First-principles data

Within GGA-PBEsol, Al2 Cd1 Se2 Te2 in #5 is found to have a volume of 28.6 Å³ per atom.
Within r²SCAN, YAl4N5 in I4/mmm is found to have a volume of 9.9 Å³ per atom.
Within r²SCAN, As1 In3 P2 in #44 is found to have a volume of 26.6 Å³ per atom.
Within GGA-PBEsol, WMoB4 in P-6m2 is found to have a volume of 9.0 Å³ per atom.
Within PET-MAD-S 1.6 (machine-learned potential), Ag1 Lu1 O1 S1 in #119 is found to have a volume of 17.1 Å³ per atom.
Within GGA-PBEsol, Li2 O6 Ti1 W1 in #123 is found to have a volume of 11.3 Å³ per atom.
Within r2SCAN+D3(BJ), rock salt HgO in #225 is found to have a volume of 14.3 Å³ per atom. Experimentally, HgO (Imm2) has a volume of 16.13 Å³/atom (diffraction).
Within SevenNet-l3i5 (machine-learned potential), inverse spinel Fe3O4 (+1% uniaxial strain along [001]) is found to have a volume of 11.2 Å³ per atom. When unstrained Fe3O4 (Fd-3m) is measured, the volume is 10.56 Å³/atom (diffraction).